Calculations on CaBaHf2O6 [Amm2] with DFT (r2SCAN) yield a formation enthalpy of -3.69 eV per atom.
Calculations on YScAl2O6 [R3] with DFT (LDA) (remark: doubtful: it includes the strain energy of another functional's geometry) yield a formation enthalpy of -3.53 eV per atom.
Calculations on a nanosheet of ZrPtS2Se2 (biaxial strain ε∥ = +1.6%) with HSE06@PBE (remark: doubtful) yield an electron affinity (EA) of 5.05 eV.
With DFT (PBEsol), we obtain for LaBi2ScO6 [R3] a CBM effective mass of 0.97 m_e.
Calculations on CaGaSiH [P3m1] with PBE+D3 yield a wavenumber of the lowest-lying optical phonon at the Brillouin zone centre (negative if imaginary) of 153.7 cm-1.
With PET-OMAD-S (machine-learned potential), we obtain for PbZrNSb [P3m1] a formation enthalpy of -0.55 eV per atom.
Calculations on Sr3CoRuO6 [C2/c] with PBE+U yield a cell parameter a of 9.419 Å, a b of 9.751 Å, a length of lattice vector c of 6.651 Å and a β (conventional cell) of 94.00 deg.
Calculations on W3Ta3PtAg [Pmmm] with DFT (r2SCAN) yield an atomic volume of 16.6 Å³ per atom.
With DFT (PBEsol), we obtain for Li3Sn2Bi2 [C2/m] an atomic volume of 23.2 Å³ per atom.
With SevenNet-0 (machine-learned potential), we obtain for α-quartz GeO2 [P3221] a formation enthalpy of -1.67 eV per atom. As measured, GeO2 (P3221) has a formation enthalpy of -550 kJ/mol (298 K, thermochemical tables).
Calculations on rock-salt CaS [Fm-3m] with DFT (PBE) yield a static dielectric constant of 12.1. In experiments on it, the static permittivity is 9.3.
Calculations on SnSiO4 [Imm2] with TPSS yield an atomic volume of 21.6 Å³ per atom.
Calculations on PbSi2C3 [I-4m2] with DFT (PBEsol) (remark: without LO-TO splitting) yield a top zone-centre optical mode of 747 cm-1.
With DFT (LDA), we obtain for MnVAsP [P3m1] (P = 1.5 GPa) a density of states within about 0.2 eV of the Fermi energy of 0.776 states/eV per atom, a mean carrier speed at the Fermi energy of 2.188 10⁵ m/s, a near-EF spin polarization of 12.80 % and a largest atomic spin magnetic moment of 1.486 μB.
With DFT (PBE), we obtain for Zr5FeSn3 [P63/mcm] a cell parameter a of 8.707 Å and a length of lattice vector c of 5.829 Å.
With PW91, we obtain for a nanosheet of SnS2 (biaxial strain ε∥ = +1.5%) a strain energy Es of 4.587 meV per atom and a mean normal membrane stress (tension positive) of 1.186 N/m.